| Compound | Symmetry | System | Theory | Remark | Result | lab value |
|---|---|---|---|---|---|---|
| BiSbSe3 | #160 | 2D sheet, 1-layer-thick film | optB86b-vdW | - | calculated bandgap 0.71 eV | - |
| MgO | - | (001) surface, 6.3 Å thick | DFT (LDA) | - | E_vac − E_VBM 5.39 eV | MgO (Fm-3m): ionisation energy 6.7 eV (MIES) |
| SnGeBi4Te8 | #12 | - | PBE0@PBE | - | calculated bandgap 1.18 eV | - |
| KTiPBr | R3m | (11-20) surface, 7.5 Å film | DFT-PBEsol | doubtful: the cells may differ in a second way, such as a distortion that only some of them made, so their differences needn't come from the stated change | largest local spin magnetic moment μ_spin 0.000 Bohr magnetons | - |
| Ga2SeS | #186 | neutral Se_Ga center (next to 1 Ga and 3 Se), 32-atom supercell at -1.5% (0001) epitaxial strain | DFT (LDA) | doubtful | net spin magnetic moment per cell 0.058 Bohr magnetons; largest local spin magnetic moment μ_spin 0.007 Bohr magnetons | - |
| GaSb | - | - | DFT-PBE | - | ΔHf -0.16 eV atom⁻¹ | formation enthalpy -43.9 kJ/mol (zincblende, 300 K) |
| SiGe2N4 | P21/m | (010) surface, 6.0 Å film | DFT-PBEsol | - | E_vac − E_VBM 6.25 eV | - |
| In2Al2As3P | #42 | neutral V_As center (site 2 of 2), 40-atom cell, chemical potentials of the pure elements | PBE+D3 | doubtful: it includes the strain energy of another functional's geometry | formation energy 3.16 eV | - |
| Zr2AlN MAX phase | - | O_N center, 25% O substitution | DFT-PBE | - | unit-cell edge length a 3.234 Å; unit cell dimension c 14.51 Å; average distance from the impurity site to the 6 nearest atoms 2.324 Å; volumetric strain based on volume per atom -0.352 % | - |
| B1 YN | - | - | DFT-PBEsol | - | V/N 14.3 A^3/atom | volume 14.65 Å³/atom (diffraction) |
| PdNiSi2 | #25 | - | DFT (LDA) | doubtful: it includes the strain energy of another functional's geometry | ΔHf -0.51 eV atom⁻¹ | - |
| TiO2 | #62 | (001) surface, 9.0 Å thick | DFT-r2SCAN | - | nearest-neighbor distance averaged over all atoms 1.845 Å; slab thickness between the outermost nuclei 7.781 Å; shortest interatomic distance 1.789 Å | - |
| Al | - | (111) surface, 11.5 Å thick | WC | - | density of states within about 0.2 eV of the Fermi energy 0.421 states/eV per atom | - |
| nitratine (NaNO3) | #167 | neutral N_i center, calculated in a cell of 30 atoms | DFT-PBE | - | net spin magnetic moment per cell 1 Bohr magnetons; largest local spin magnetic moment μ_spin 0.190 Bohr magnetons | - |
| AlTaO4 | C2/m | - | PBE0@PBE | - | calculated smallest direct gap 6.941 eV | - |
| LiTi2O4 | #141 | neutral V_Li center, 28-atom cell, chemical potentials of the pure elements | SevenNet-l3i5 (machine-learned potential) | - | formation energy 2.31 eV | - |